Q: What does HSE06+D3 give for Cu2CoSnS4 (I-42m) (remark: D3 may have made this false; in its own antiferromagnetic order)?
A: The net magnetic moment is 0.00 μB/atom.

Q: What does PBE0 give for A15 Nb<sub>3</sub>Ge?
A: The net magnetic moment is 0.00 μB/atom.

Q: What does DFT-r2SCAN give for manganese vanadium oxide (MnV<sub>2</sub>O<sub>4</sub>) (Fd-3m, #227)?
A: The net magnetic moment is 0.43 μB/atom.
Experiment gives it a saturation moment per atom of 0.293 μB (spinel).

Q: What does PBE+D3 give for spinel LiTi2O4 (Fd-3m)?
A: The net magnetic moment is 0.00 μB/atom.

Task: estimate the BLYP result for gamma-TiAl (P4/mmm).
Answer: net magnetic moment 0.00 μB/atom

Q: What does AM05 give for LiEuPSe4 (Ama2) (remark: in its own antiferromagnetic order)?
A: The net magnetic moment is 0.00 μB/atom.

Q: What does DFT-r2SCAN give for corundum-type V<sub>2</sub>O<sub>3</sub> (R-3c, #167) (remark: in its own antiferromagnetic order)?
A: The net magnetic moment is 0.00 μB/atom.

Q: What does revPBE give for CeNi2Al3 (P6/mmm)?
A: The net magnetic moment is 0.00 μB/atom.

Task: estimate the RPBE result for Th3P4-type La<sub>3</sub>S<sub>4</sub>.
Answer: net magnetic moment 0.00 μB/atom

Task: estimate the SCAN result for Ni2In-type MnPtGa (remark: in its own antiferromagnetic order).
Answer: net magnetic moment 0.00 μB/atom
Measurements on MnPtGa (P63/mmc) find a saturation moment per atom of 1.05 μB (Ni2In type, powder, magnetometry).

Task: estimate the PBE0 result for marcasite FeTe<sub>2</sub>.
Answer: net magnetic moment 0.00 μB/atom

Q: What does vdW-DF2 give for C15 GdIr<sub>2</sub>?
A: The net magnetic moment is 2.34 μB/atom.
When it is measured, the saturation moment per atom is 2.3 μB (MgCu2 type, 0 K).

Task: estimate the r²SCAN+rVV10 result for hexagonal close-packed Y.
Answer: net magnetic moment 0.69 μB/atom

Task: estimate the r²SCAN+rVV10 result for Ce<sub>3</sub>Ga<sub>3</sub>Ge<sub>2</sub>O<sub>10</sub>S<sub>3</sub> (P-62c, #190).
Answer: net magnetic moment 0.05 μB/atom

Task: estimate the rev-vdW-DF2 result for Eu<sub>2</sub>ZnGe<sub>2</sub>OS<sub>6</sub> (P-42<sub>1</sub>m, #113) (remark: in its own antiferromagnetic order).
Answer: net magnetic moment 0.00 μB/atom

Task: estimate the PBE+D3 result for monoclinic CuF2 (P21/c) (remark: in its own antiferromagnetic order).
Answer: net magnetic moment 0.00 μB/atom